Formula; Symmetry; Case; Method; Remark; Result; experimental value
Ga3Al4BN8; #6; -; PET-OMat-S (machine-learned potential); without LO-TO splitting; maximum zone-center phonon frequency (no LO-TO splitting) 932 cm^-1; -
Ti2Se3Te; #156; +1% biaxial strain parallel to (0001); LAK; doubtful: it includes the strain energy of another functional's geometry; energy difference ΔE with respect to the unstrained lattice -11.98 meV per atom; -
cubic SrZrO3; Pm-3m; +3% biaxial strain in the (111) plane, other dimensions held; PBE; -; "directional harmonic mean hole mass ⟨1/mh*⟩⁻¹ 1.377 m₀; energy difference ΔE with respect to the unstrained lattice 26.54 meV per atom; direction-averaged in-plane stress σip (positive for tension) 9.419 GPa"; -
CeOTe; #156; -1.6% biaxial strain parallel to (11-20); PET-OMat-S (machine-learned potential); -; "energy difference ΔE with respect to the unstrained lattice 1.771 meV per atom; direction-averaged in-plane stress σip (positive for tension) -0.707 GPa"; -
SnMo3S8; P-6m2; -; SevenNet-0 (machine-learned potential); doubtful: it includes the strain energy of another functional's geometry; ΔEf -0.63 eV atom⁻¹; -
Cd2SSe; Cm; Cm order with 50% unlike pairs; PBE; -; energy per atom referenced to the Cm-ordered phase with 44% unlike pairs -0.985 meV per atom; -
ZnPbSSe; #160; -; PBEsol; -; cell volume per atom 27.7 Å³ per atom; -
MoWCr2N4; #156; +0.8% biaxial strain parallel to (0001); PBEsol; -; electronic DOS in a window of about ±0.4 eV centered on the Fermi energy 0.603 states/eV per atom; -
rock-salt lead telluride; -; uniaxial strain ε = +1% along [001]; PBE; -; "ρ_calc 7.798 g/cc; mean nearest-neighbour (NN) spacing 3.280 angstrom; shortest center-to-vertex distance in the Pb coordination polyhedron 3.280 angstrom; maximum first-shell Pb–neighbour separation r_max 3.314 angstrom; mean lateral strain ε_lat -0.052 %"; unstrained PbTe (Fm-3m): density = 8.2379 g/cm³ (single crystal, 303.2 K)
Ti2CSi; #59; at 3 GPa; PBE; -; electronic DOS in a window of about ±0.2 eV centered on the Fermi energy 0.380 states/eV per atom; -
Al2CuRu; #123; -; PBEsol; without LO-TO splitting; maximum zone-center phonon frequency (no LO-TO splitting) 420 cm^-1; -
Mg3ZnO4; C2/m; +2.25% shear strain between [100] and [010]; PBEsol; -; average electron effective mass 0.31 m₀; -
Al8Fe4Th; #139; -; PBEsol; -; "transverse wave speed cT in a polycrystalline solid 3.991 km/s; ΘD (elastic) 538.4 K"; -
MoSSe; #187; -; CHGNet 0.3.0+D3(BJ) (machine-learned potential); -; lowest optical-branch frequency at the BZ center (negative for an imaginary mode) 21.40 cm^-1; -
PtCo; #221; -; LAK; -; ΔEf -0.15 eV atom⁻¹; PtCo (P4/mmm): formation enthalpy = -25 kJ/mol (thermochemical compilation)
rock-salt RbH; Fm-3m; -; GW (G0W0@PBE); -; computed lowest direct bandgap 5.122 eV; band gap = 4.91 eV (powder, optical transmission)
Ba2Zr2Pt3O8; I4/mmm; -; LDA; doubtful; electronic DOS in a window of about ±0.4 eV centered on the Fermi energy 0.496 states/eV per atom; -
C15 Co2Hf; -; ISPIN = 1; PBE; -; "unit-cell edge length a 6.850 angstrom; ρ_calc 12.25 g/cc; mean nearest-neighbour (NN) spacing 2.561 angstrom"; Co2Hf (C15 Cu2Mg type, Fd-3m): a = 6.918 Å
Zr4HfSe10; #87; -; PBEsol; doubtful; electronic DOS in a window of about ±0.4 eV centered on the Fermi energy 0.434 states/eV per atom; -
β-Ni4Mo; -; +1.5% biaxial strain parallel to (001); PET-OMat-S (machine-learned potential); -; "energy difference ΔE with respect to the unstrained lattice 3.712 meV per atom; direction-averaged in-plane stress σip (positive for tension) 3.327 GPa"; -
tellurium-I; -; -; PBE+D4; -; bulk modulus B 38 GPa; bulk modulus = 22 GPa (trigonal)
HgZnAsBr; #160; -; PBEsol; -; cell volume per atom 26.8 Å³ per atom; -
Ga2AlInO6; #8; -; PBEsol; -; cell volume per atom 10.7 Å³ per atom; -
MnFePtPd9; P3m1; on the lattice of MnFePtNi9; PBE; -; "electronic DOS in a window of about ±0.4 eV centered on the Fermi energy 0.908 states/eV per atom; spin polarisation near the Fermi level 0.67 %; highest spin moment of any atom 3.413 μ_B"; -